DFT results

PtCu₃ [I4/mmm, tetragonal] by DFT-PBEsol => E_form -0.11 eV/atom; vs lab value: PtCu3 (Pm-3m): formation enthalpy -0.112 eV per atom
RuFeSi [Cmcm, orthorhombic] by DFT-PBEsol => E_form -0.42 eV/atom
Sc5ZrIn4 [P4/mmm] by optB88-vdW (remark: doubtful: it includes the strain energy of another functional's geometry) => E_form -0.37 eV/atom
HfCoGe₂ [P4/nmm, tetragonal] by DFT-HSE06 (remark: doubtful: it includes the strain energy of another functional's geometry) => E_form -0.39 eV/atom
Te4AsP3S2 [Cm] by PET-OMAD-S+D3(BJ) (machine-learned potential) (remark: doubtful: it relaxed to a cell whose proportions differ from the given one's by over 8%) => E_form -0.01 eV/atom
CrRu₈ [I4/mmm, tetragonal] by MACE-MPA-0 (machine-learned potential) => E_form 0.11 eV/atom
Y₄Pt₄GaSn₅ [P1, triclinic] by DFT-PBEsol => E_form -0.88 eV/atom
SrFeCoSi2 [I-4m2] by DFT-PBEsol => E_form -0.52 eV/atom
ordered Hf₀.₅Ti₀.₅SSe [C2/m, monoclinic] by SCAN+rVV10 (remark: doubtful: it includes the strain energy of another functional's geometry) => E_form -1.53 eV/atom
GdZnSn₂ [P4/nmm, tetragonal] by DFT-PBEsol => E_form -0.54 eV/atom
ordered GeTe₀.₂₅Se₀.₇₅ [R3̄m, rhombohedral] by PET-OMAD-S (machine-learned potential) (remark: doubtful: it includes the strain energy of another functional's geometry) => E_form -0.18 eV/atom
BaGa3Al [I4mm] by WC (remark: doubtful: it includes the strain energy of another functional's geometry) => E_form -0.42 eV/atom
NaAg2AsO4 [I-42m] by MACE-MPA-0 (machine-learned potential) => E_form -1.11 eV/atom
MnCoRh₂Al₄ [I4mm, tetragonal] by SOGGA (remark: doubtful: it includes the strain energy of another functional's geometry) => E_form -0.73 eV/atom
MgAl₂Nb₆C₃ [Cm, monoclinic] by DFT-r2SCAN => E_form -0.54 eV/atom
Ti₆TaIn₅ [Cmmm, orthorhombic] by PET-OMAD-S (machine-learned potential) => E_form -0.17 eV/atom